DFT results

When gamma-Si3N4 (Fd-3m) (+2.4% biaxial strain in the (001) plane, other dimensions held) is calculated with HSE06@PBE, the calculated bandgap energy is 4.32 eV. Experiment gives unstrained Si3N4 (γ, spinel, Fd-3m) a band gap of 5.05 eV.

When zinc-blende aluminum phosphide (under biaxial strain of -0.8% in the (111) plane) is calculated with GW (G₀W₀@PBE), the calculated bandgap energy is 2.31 eV. As measured, unstrained AlP (F-43m) has a band gap of 2.5 eV.

When SnAsF (F-43m) (at 1.5 GPa) is calculated with r2SCAN meta-GGA, the calculated bandgap energy is 0.00 eV.

We ran PBE0+D3(BJ)-ATM on ordered Zn₀.₅Cd₀.₅Ga₀.₅In₁.₅O₄ (R3m, rhombohedral) and found that its calculated bandgap energy is 3.52 eV.

When Zr₂Ti₂CoPt (C2/m, monoclinic) (under biaxial strain of +1% in the (100) plane) is calculated with DFT (PBEsol), the calculated bandgap energy is 0.00 eV.

We ran GW (G₀W₀@PBE) on Mo2S3Te (P3m1) (-1.5% uniaxial strain along [0001]) and found that its calculated bandgap energy is 0.68 eV.

We ran r2SCAN meta-GGA on niobium phosphide (Pnma, orthorhombic) (lattice fixed to that of WP) and found that its calculated bandgap energy is 0.00 eV. Measurements on unstrained NbP (I41md) find a band gap of 0 eV (a metal, no gap).

When Sr₂BiTaO₆ (Pmm2, orthorhombic) is calculated with revPBE, the calculated bandgap energy is 2.04 eV.

We ran r2SCAN meta-GGA on SbNb₂BiO₁₀ (Pm, monoclinic) and found that its calculated bandgap energy is 0.00 eV.

When Ti4NbN5 (R-3m) is calculated with WC, the calculated bandgap energy is 0.00 eV.

When LiTiSe₂ (P3̄m1, trigonal) (lattice fixed to that of LiTiS₂) is calculated with DFT (PBEsol), the calculated bandgap energy is 0.00 eV.

We ran PBE0 on MgF2 (Imma) (started as C2/m) and found that its calculated bandgap energy is 9.27 eV. When MgF2 (P42/mnm) is measured, the band gap is 12.4 eV (reflectance).